{"compound": "AlBPN", "space_group": "R3m", "system": "temperature: 300, grain: 20", "method": "Boltzmann equation in r2SCAN", "average lattice thermal conductivity at 300 K from the Boltzmann transport equation with r2SCAN [W/mK]": 208.68, "minimum principal component of κph(300 K) from the BTE at the r²SCAN level [W/mK]": 155.43, "κL,max/κL,min at 300 K (r2SCAN, BTE)": 1.51, "average frequency-normalised phonon linewidth at 300 K (Boltzmann transport, r2SCAN) [%]": 0.20, "proportion of κL due to wave-like phonon tunnelling at 300 K (Boltzmann equation, r2SCAN) [%]": 0.13, "mean phonon thermal conductivity κph at 300 K and 20 nm grain size calculated with the r2SCAN functional [W/mK]": 27.0}
{"compound": "Rb2Hg3Se2S2", "space_group": "Pbcn", "system": "temperature: 300", "method": "Boltzmann equation in r2SCAN", "average lattice thermal conductivity at 300 K from the Boltzmann transport equation with r2SCAN [W/mK]": 0.41, "minimum principal component of κph(300 K) from the BTE at the r²SCAN level [W/mK]": 0.34, "κL,max/κL,min at 300 K (r2SCAN, BTE)": 1.36, "r2SCAN average phonon linewidth-to-frequency ratio at 300 K [%]": 6.5, "wave-like tunneling fraction of the lattice thermal conductivity at 300 K calculated with r2SCAN [%]": 37}
{"compound": "MgAl2SiP4", "space_group": "Pmn21", "system": "temperature: 300, grain: 20", "method": "Boltzmann equation in r2SCAN+rVV10", "average lattice thermal conductivity at 300 K from the Boltzmann transport equation with r2SCAN [W/mK]": 34.42, "minimum principal component of κph(300 K) from the BTE at the r²SCAN level [W/mK]": 34.01, "κL,max/κL,min at 300 K (r2SCAN, BTE)": 1.02, "average frequency-normalised phonon linewidth at 300 K (Boltzmann transport, r2SCAN) [%]": 0.46, "proportion of κL due to wave-like phonon tunnelling at 300 K (Boltzmann equation, r2SCAN) [%]": 0.50, "orientationally averaged lattice contribution to the thermal conductivity for a crystallite size of 20 nm at 300 K (vdW-corrected r2SCAN) [W/mK]": 6}
{"compound": "ordered SnTe0.2S0.8", "space_group": "Pnma", "method": "Boltzmann equation in r2SCAN", "average lattice thermal conductivity at 300 K from the Boltzmann transport equation with r2SCAN [W/mK]": 1.15, "minimum principal component of κph(300 K) from the BTE at the r²SCAN level [W/mK]": 0.56, "κL,max/κL,min at 300 K (r2SCAN, BTE)": 3.20, "average frequency-normalised phonon linewidth at 300 K (Boltzmann transport, r2SCAN) [%]": 2.09, "proportion of κL due to wave-like phonon tunnelling at 300 K (Boltzmann equation, r2SCAN) [%]": 19.41}
{"compound": "AuGaSe2", "space_group": "Ibam", "system": "temperature: 300", "method": "Boltzmann equation in r2SCAN+rVV10", "average lattice thermal conductivity at 300 K from the Boltzmann transport equation with r2SCAN [W/mK]": 4.06, "minimum principal component of κph(300 K) from the BTE at the r²SCAN level [W/mK]": 1.06, "κL,max/κL,min at 300 K (r2SCAN, BTE)": 5.76, "average frequency-normalised phonon linewidth at 300 K (Boltzmann transport, r2SCAN) [%]": 1.57, "proportion of κL due to wave-like phonon tunnelling at 300 K (Boltzmann equation, r2SCAN) [%]": 1.33}
{"compound": "chrysoberyl (beryllium aluminate)", "system": "temperature: 300", "method": "Boltzmann equation in r2SCAN", "average lattice thermal conductivity at 300 K from the Boltzmann transport equation with r2SCAN [W/mK]": 28.78, "minimum principal component of κph(300 K) from the BTE at the r²SCAN level [W/mK]": 20.65, "κL,max/κL,min at 300 K (r2SCAN, BTE)": 1.69, "average frequency-normalised phonon linewidth at 300 K (Boltzmann transport, r2SCAN) [%]": 0.63, "proportion of κL due to wave-like phonon tunnelling at 300 K (Boltzmann equation, r2SCAN) [%]": 2.56, "measured": "thermal conductivity = 23 W/(m K) (single crystal, undoped)"}
{"compound": "ordered CdSb0.5As0.5", "space_group": "P21/c", "system": "temperature: 300", "method": "Boltzmann equation in r2SCAN+rVV10", "average lattice thermal conductivity at 300 K from the Boltzmann transport equation with r2SCAN [W/mK]": 0.83, "minimum principal component of κph(300 K) from the BTE at the r²SCAN level [W/mK]": 0.70, "κL,max/κL,min at 300 K (r2SCAN, BTE)": 1.45, "average frequency-normalised phonon linewidth at 300 K (Boltzmann transport, r2SCAN) [%]": 4.66, "proportion of κL due to wave-like phonon tunnelling at 300 K (Boltzmann equation, r2SCAN) [%]": 15.99}
{"compound": "ZnSn3O7", "space_group": "Pmn21", "system": "temperature: 300", "method": "Boltzmann equation in r2SCAN", "average lattice thermal conductivity at 300 K from the Boltzmann transport equation with r2SCAN [W/mK]": 18.30, "κ_lat along the lowest-conductivity axis (T = 300 K, r²SCAN) [W/mK]": 9.60, "maximum-to-minimum directional phonon thermal conductivity ratio at 300 K from the r²SCAN functional": 3.1, "r2SCAN average phonon linewidth-to-frequency ratio at 300 K [%]": 0.9, "proportion of κL due to wave-like phonon tunnelling at 300 K (Boltzmann equation, r2SCAN) [%]": 2.00}
{"compound": "LaCuO2", "space_group": "P63/mmc", "system": "temperature: 300", "method": "Boltzmann equation in r2SCAN", "average lattice thermal conductivity at 300 K from the Boltzmann transport equation with r2SCAN [W/mK]": 13.85, "minimum principal component of κph(300 K) from the BTE at the r²SCAN level [W/mK]": 12.71, "κL,max/κL,min at 300 K (r2SCAN, BTE)": 1.27, "average frequency-normalised phonon linewidth at 300 K (Boltzmann transport, r2SCAN) [%]": 2.49, "proportion of κL due to wave-like phonon tunnelling at 300 K (Boltzmann equation, r2SCAN) [%]": 0.97}
{"compound": "InGeTaO6", "space_group": "P42nm", "system": "temperature: 300", "method": "Boltzmann equation in r2SCAN", "average lattice thermal conductivity at 300 K from the Boltzmann transport equation with r2SCAN [W/mK]": 13.14, "κ_lat along the lowest-conductivity axis (T = 300 K, r²SCAN) [W/mK]": 12.7, "κL,max/κL,min at 300 K (r2SCAN, BTE)": 1.05, "average frequency-normalised phonon linewidth at 300 K (Boltzmann transport, r2SCAN) [%]": 1.55, "proportion of κL due to wave-like phonon tunnelling at 300 K (Boltzmann equation, r2SCAN) [%]": 4.13}
{"compound": "NaAlSn5", "space_group": "P1", "system": "temperature: 300", "method": "Boltzmann equation in r2SCAN+rVV10", "average lattice thermal conductivity at 300 K from the Boltzmann transport equation with r2SCAN [W/mK]": 1.18, "minimum principal component of κph(300 K) from the BTE at the r²SCAN level [W/mK]": 0.94, "κL,max/κL,min at 300 K (r2SCAN, BTE)": 1.47, "average frequency-normalised phonon linewidth at 300 K (Boltzmann transport, r2SCAN) [%]": 5.24, "proportion of κL due to wave-like phonon tunnelling at 300 K (Boltzmann equation, r2SCAN) [%]": 7.80}
{"compound": "LaAc2BiThO4Te", "space_group": "P4/nmm", "system": "temperature: 300", "method": "Boltzmann equation in r2SCAN", "average lattice thermal conductivity at 300 K from the Boltzmann transport equation with r2SCAN [W/mK]": 5.50, "κ_lat along the lowest-conductivity axis (T = 300 K, r²SCAN) [W/mK]": 1.60, "maximum-to-minimum directional phonon thermal conductivity ratio at 300 K from the r²SCAN functional": 4.7, "r2SCAN average phonon linewidth-to-frequency ratio at 300 K [%]": 1.6, "proportion of κL due to wave-like phonon tunnelling at 300 K (Boltzmann equation, r2SCAN) [%]": 3.36}
{"compound": "Fe2TiSi", "space_group": "Fm-3m", "system": "temperature: 300", "method": "Boltzmann equation in r2SCAN", "average lattice thermal conductivity at 300 K from the Boltzmann transport equation with r2SCAN [W/mK]": 78.60, "minimum principal component of κph(300 K) from the BTE at the r²SCAN level [W/mK]": 78.60, "κL,max/κL,min at 300 K (r2SCAN, BTE)": 1.00, "average frequency-normalised phonon linewidth at 300 K (Boltzmann transport, r2SCAN) [%]": 0.10, "proportion of κL due to wave-like phonon tunnelling at 300 K (Boltzmann equation, r2SCAN) [%]": 0.00}
{"compound": "Cu3VSe4", "space_group": "P-43m", "system": "temperature: 300, grain: 50", "method": "Boltzmann equation in r2SCAN+rVV10", "average lattice thermal conductivity at 300 K from the Boltzmann transport equation with r2SCAN [W/mK]": 7.74, "minimum principal component of κph(300 K) from the BTE at the r²SCAN level [W/mK]": 7.74, "κL,max/κL,min at 300 K (r2SCAN, BTE)": 1.00, "average frequency-normalised phonon linewidth at 300 K (Boltzmann transport, r2SCAN) [%]": 1.25, "proportion of κL due to wave-like phonon tunnelling at 300 K (Boltzmann equation, r2SCAN) [%]": 0.89, "orientationally averaged lattice contribution to the thermal conductivity for a crystallite size of 50 nm at 300 K (vdW-corrected r2SCAN) [W/mK]": 2.7, "measured": "thermal conductivity = 4.27 W/(m K) (295 K, laser flash)"}
{"compound": "MgBeTe2", "space_group": "I-42d", "system": "temperature: 300", "method": "Boltzmann equation in r2SCAN+rVV10", "average lattice thermal conductivity at 300 K from the Boltzmann transport equation with r2SCAN [W/mK]": 15.40, "minimum over directions of the lattice thermal conductivity (LTC) at 300 K using r²SCAN with a dispersion correction [W/mK]": 14.2, "κL,max/κL,min at 300 K (r2SCAN, BTE)": 1.13, "average frequency-normalised phonon linewidth at 300 K (Boltzmann transport, r2SCAN) [%]": 0.48, "proportion of κL due to wave-like phonon tunnelling at 300 K (Boltzmann equation, r2SCAN) [%]": 0.72}
{"compound": "ZnO", "space_group": "P42/mnm", "system": "temperature: 300", "method": "Boltzmann equation in r2SCAN", "average lattice thermal conductivity at 300 K from the Boltzmann transport equation with r2SCAN [W/mK]": 25.65, "κ_lat along the lowest-conductivity axis (T = 300 K, r²SCAN) [W/mK]": 24.3, "κL,max/κL,min at 300 K (r2SCAN, BTE)": 1.17, "average frequency-normalised phonon linewidth at 300 K (Boltzmann transport, r2SCAN) [%]": 1.55, "proportion of κL due to wave-like phonon tunnelling at 300 K (Boltzmann equation, r2SCAN) [%]": 0.76, "measured": "ZnO (P63mc): thermal conductivity = 0.6 W/(cm K), or 60 W/(m K)"}
{"compound": "AlMoO4", "space_group": "C2/m", "system": "temperature: 300", "method": "Boltzmann equation in r2SCAN", "average lattice thermal conductivity at 300 K from the Boltzmann transport equation with r2SCAN [W/mK]": 26.76, "minimum principal component of κph(300 K) from the BTE at the r²SCAN level [W/mK]": 16.85, "κL,max/κL,min at 300 K (r2SCAN, BTE)": 2.14, "average frequency-normalised phonon linewidth at 300 K (Boltzmann transport, r2SCAN) [%]": 1.04, "proportion of κL due to wave-like phonon tunnelling at 300 K (Boltzmann equation, r2SCAN) [%]": 2.30}
{"compound": "AgAl3Sb2Te2", "space_group": "P-4m2", "system": "temperature: 300", "method": "Boltzmann equation in r2SCAN+rVV10", "average lattice thermal conductivity at 300 K from the Boltzmann transport equation with r2SCAN [W/mK]": 3.59, "minimum over directions of the lattice thermal conductivity (LTC) at 300 K using r²SCAN with a dispersion correction [W/mK]": 1.33, "lattice thermal conductivity anisotropy κ_max/κ_min at 300 K (dispersion-corrected r2SCAN)": 3.5, "mean phonon Γ/ω (r2SCAN+vdW, 300 K) [%]": 1.5, "proportion of κL due to wave-like phonon tunnelling at 300 K (Boltzmann equation, r2SCAN) [%]": 1.82}
{"compound": "Se8S", "space_group": "P1", "system": "temperature: 300", "method": "Boltzmann equation in r2SCAN+rVV10", "remark": "relaxed again to a volume 8% smaller than its try's", "average lattice thermal conductivity at 300 K from the Boltzmann transport equation with r2SCAN [W/mK]": 1.36, "minimum principal component of κph(300 K) from the BTE at the r²SCAN level [W/mK]": 0.62, "κL,max/κL,min at 300 K (r2SCAN, BTE)": 4.44, "average frequency-normalised phonon linewidth at 300 K (Boltzmann transport, r2SCAN) [%]": 3.19, "proportion of κL due to wave-like phonon tunnelling at 300 K (Boltzmann equation, r2SCAN) [%]": 11.30}
{"compound": "orthorhombic zinc silicon nitride", "space_group": "Pna21", "system": "temperature: 300", "method": "Boltzmann equation in r2SCAN", "average lattice thermal conductivity at 300 K from the Boltzmann transport equation with r2SCAN [W/mK]": 55.51, "κ_lat along the lowest-conductivity axis (T = 300 K, r²SCAN) [W/mK]": 51.1, "κL,max/κL,min at 300 K (r2SCAN, BTE)": 1.17, "average frequency-normalised phonon linewidth at 300 K (Boltzmann transport, r2SCAN) [%]": 0.76, "proportion of κL due to wave-like phonon tunnelling at 300 K (Boltzmann equation, r2SCAN) [%]": 0.40}
{"compound": "ZnAs2Cl2", "space_group": "R-3m", "system": "temperature: 300", "method": "Boltzmann equation in r2SCAN+D4", "average lattice thermal conductivity at 300 K from the Boltzmann transport equation with r2SCAN [W/mK]": 5.79, "minimum principal component of κph(300 K) from the BTE at the r²SCAN level [W/mK]": 0.37, "κL,max/κL,min at 300 K (r2SCAN, BTE)": 23.06, "average frequency-normalised phonon linewidth at 300 K (Boltzmann transport, r2SCAN) [%]": 6.10, "proportion of κL due to wave-like phonon tunnelling at 300 K (Boltzmann equation, r2SCAN) [%]": 3.00}
{"compound": "ordered Hg0.25Cd0.5Zn0.25Sb", "space_group": "P21", "system": "temperature: 300", "method": "Boltzmann equation in r2SCAN", "average lattice thermal conductivity at 300 K from the Boltzmann transport equation with r2SCAN [W/mK]": 0.33, "minimum principal component of κph(300 K) from the BTE at the r²SCAN level [W/mK]": 0.33, "κL,max/κL,min at 300 K (r2SCAN, BTE)": 1.05, "average frequency-normalised phonon linewidth at 300 K (Boltzmann transport, r2SCAN) [%]": 7.67, "proportion of κL due to wave-like phonon tunnelling at 300 K (Boltzmann equation, r2SCAN) [%]": 42.57}
{"compound": "Sb4Te2Se", "space_group": "P-3m1", "system": "temperature: 300", "method": "Boltzmann equation in r2SCAN+rVV10", "remark": "without scattering by electrons; metallic, and in good metals electrons carry most of the heat; the lattice part leaves out scattering by electrons, so may be too high", "average lattice thermal conductivity at 300 K from the Boltzmann transport equation with r2SCAN [W/mK]": 2.99, "minimum principal component of κph(300 K) from the BTE at the r²SCAN level [W/mK]": 0.36, "lattice thermal conductivity anisotropy κ_max/κ_min at 300 K (dispersion-corrected r2SCAN)": 12.0}
{"compound": "barium tritelluride", "space_group": "P-421m", "system": "temperature: 300", "method": "Boltzmann equation in r2SCAN+rVV10", "average lattice thermal conductivity at 300 K from the Boltzmann transport equation with r2SCAN [W/mK]": 0.84, "minimum principal component of κph(300 K) from the BTE at the r²SCAN level [W/mK]": 0.77, "κL,max/κL,min at 300 K (r2SCAN, BTE)": 1.25, "average frequency-normalised phonon linewidth at 300 K (Boltzmann transport, r2SCAN) [%]": 2.87, "proportion of κL due to wave-like phonon tunnelling at 300 K (Boltzmann equation, r2SCAN) [%]": 10.43}
{"compound": "delafossite YCuO2", "space_group": "R-3m", "system": "temperature: 300", "method": "Boltzmann equation in r2SCAN", "average lattice thermal conductivity at 300 K from the Boltzmann transport equation with r2SCAN [W/mK]": 20.21, "minimum principal component of κph(300 K) from the BTE at the r²SCAN level [W/mK]": 18.54, "κL,max/κL,min at 300 K (r2SCAN, BTE)": 1.27, "average frequency-normalised phonon linewidth at 300 K (Boltzmann transport, r2SCAN) [%]": 1.79, "proportion of κL due to wave-like phonon tunnelling at 300 K (Boltzmann equation, r2SCAN) [%]": 0.50}
{"compound": "B2OS2", "space_group": "R-3m", "system": "temperature: 300", "method": "Boltzmann equation in r2SCAN+rVV10", "average lattice thermal conductivity at 300 K from the Boltzmann transport equation with r2SCAN [W/mK]": 44.17, "mean phonon Γ/ω (r2SCAN+vdW, 300 K) [%]": 1.0, "proportion of κL due to wave-like phonon tunnelling at 300 K (Boltzmann equation, r2SCAN) [%]": 0.00}
{"compound": "wurtzite cadmium selenide", "space_group": "P63mc", "system": "temperature: 300", "method": "Boltzmann equation in r2SCAN+rVV10", "average lattice thermal conductivity at 300 K from the Boltzmann transport equation with r2SCAN [W/mK]": 5.25, "minimum principal component of κph(300 K) from the BTE at the r²SCAN level [W/mK]": 5.08, "κL,max/κL,min at 300 K (r2SCAN, BTE)": 1.10, "mean phonon Γ/ω (r2SCAN+vdW, 300 K) [%]": 2.7, "proportion of κL due to wave-like phonon tunnelling at 300 K (Boltzmann equation, r2SCAN) [%]": 1.19, "measured": "thermal conductivity = 6.2 W/(m K) (wurtzite, single crystal)"}
{"compound": "ThZnSbN", "space_group": "P4/nmm", "system": "temperature: 300", "method": "Boltzmann equation in r2SCAN", "average lattice thermal conductivity at 300 K from the Boltzmann transport equation with r2SCAN [W/mK]": 4.63, "κ_lat along the lowest-conductivity axis (T = 300 K, r²SCAN) [W/mK]": 1.44, "maximum-to-minimum directional phonon thermal conductivity ratio at 300 K from the r²SCAN functional": 4.3, "r2SCAN average phonon linewidth-to-frequency ratio at 300 K [%]": 2.0, "proportion of κL due to wave-like phonon tunnelling at 300 K (Boltzmann equation, r2SCAN) [%]": 2.35}
{"compound": "BiGeTe3", "space_group": "Cmc21", "system": "temperature: 300", "method": "Boltzmann equation in r2SCAN+rVV10", "average lattice thermal conductivity at 300 K from the Boltzmann transport equation with r2SCAN [W/mK]": 2.00, "minimum principal component of κph(300 K) from the BTE at the r²SCAN level [W/mK]": 0.80, "κL,max/κL,min at 300 K (r2SCAN, BTE)": 3.39, "average frequency-normalised phonon linewidth at 300 K (Boltzmann transport, r2SCAN) [%]": 1.37, "proportion of κL due to wave-like phonon tunnelling at 300 K (Boltzmann equation, r2SCAN) [%]": 4.35}
{"compound": "TaNb2B3O12", "space_group": "I41/amd", "system": "temperature: 300", "method": "Boltzmann equation in r2SCAN", "average lattice thermal conductivity at 300 K from the Boltzmann transport equation with r2SCAN [W/mK]": 32.15, "κ_lat along the lowest-conductivity axis (T = 300 K, r²SCAN) [W/mK]": 30.5, "κL,max/κL,min at 300 K (r2SCAN, BTE)": 1.16, "average frequency-normalised phonon linewidth at 300 K (Boltzmann transport, r2SCAN) [%]": 0.65}
{"compound": "La2Pt2O7", "space_group": "Fd-3m", "system": "temperature: 300", "method": "Boltzmann equation in r2SCAN", "average lattice thermal conductivity at 300 K from the Boltzmann transport equation with r2SCAN [W/mK]": 13.04, "minimum principal component of κph(300 K) from the BTE at the r²SCAN level [W/mK]": 13.04, "κL,max/κL,min at 300 K (r2SCAN, BTE)": 1.00, "average frequency-normalised phonon linewidth at 300 K (Boltzmann transport, r2SCAN) [%]": 1.59, "proportion of κL due to wave-like phonon tunnelling at 300 K (Boltzmann equation, r2SCAN) [%]": 3.29}
{"compound": "GeSiAs2", "space_group": "P3m1", "system": "temperature: 300", "method": "Boltzmann equation in r2SCAN+D4", "average lattice thermal conductivity at 300 K from the Boltzmann transport equation with r2SCAN [W/mK]": 40.05, "minimum over directions of the lattice thermal conductivity (LTC) at 300 K using r²SCAN with a dispersion correction [W/mK]": 2.73, "κL,max/κL,min at 300 K (r2SCAN, BTE)": 21.47, "mean phonon Γ/ω (r2SCAN+vdW, 300 K) [%]": 0.3, "proportion of κL due to wave-like phonon tunnelling at 300 K (Boltzmann equation, r2SCAN) [%]": 0.13}